{"formula": "monoclinic Ga2S3", "sg": "Cc", "case": "-1.5% uniaxial strain along [010]", "xc": "PBEsol", "remark": "without LO-TO splitting", "highest Γ-point phonon frequency [1/cm]": 395, "expt.": "unstrained Ga2S3 (Cc): highest zone-centre phonon 411 cm⁻¹ (powder, infrared spectroscopy)"}